β-Zr$_{2}$N$_{2}$S, [1$\bar{1}$00], [11$\bar{2}$0] shear strain component = +2.25% | DFT (r2SCAN) | static k value 21.7
ZnSnO$_{3}$ (space group R32) | DFT (PBE) (remark: doubtful) | static k value 16.9
KI (space group Pm$\bar{3}$m), biaxial ε$_{∥}$ = +1.6%, (110) plane | DFT (PBEsol) | static k value 10.1 [experiment: unstrained KI (Fm-3m): static permittivity = 5 (298 K, at 94 GHz)]
ordered In$_{0.25}$Ga$_{0.5}$Sc$_{0.25}$N (space group P3m1), under uniaxial strain of -1% in the [0001] direction | DFT (PBEsol) (remark: doubtful) | static k value 12.2
B2 RbCl | DFT (PBEsol) | static k value 7.8 [experiment: RbCl (Fm-3m): static permittivity = 4.92 (298 K)]
YAl$_{4}$N$_{5}$ (space group C2/m) | DFT (PBEsol) | static k value 31.5
ideal beta-cristobalite GeO$_{2}$, keeping the TiO$_{2}$ lattice | DFT-LDA (remark: doubtful) | static k value 6.0 [experiment: unstrained GeO2 (P42/mnm): static permittivity = 14.5 (single crystal, in the basal plane, infrared reflectance)]
TiGeO4 (space group P21/c), -4.5% uniaxial strain along [100], other dimensions held | DFT (PBEsol) (remark: doubtful) | static k value 78.8
HgGa$_{2}$S$_{4}$ (space group I$\bar{4}$), keeping the HgGa$_{2}$Se$_{4}$ lattice | DFT (PBE) (remark: doubtful) | static k value 15.4
zinc-blende GaP (space group F-43m) | DFT (PBE) | static k value 12.9 [experiment: static permittivity = 11.1 (zincblende, 300 K)]
HfO2 (space group P42/nmc), -3% biaxial strain in the (001) plane | DFT (PBEsol) (remark: doubtful) | static k value 33.0 [experiment: unstrained HfO2 (phase not stated): static permittivity = 25 (298 K)]
SiC (space group P3m1), biaxial ε$_{∥}$ = -2.4%, (10$\bar{1}$0) plane | DFT (PBEsol) | static k value 10.4 [experiment: unstrained SiC (α, P63mc): static permittivity = 9.7 (static (0 Hz))]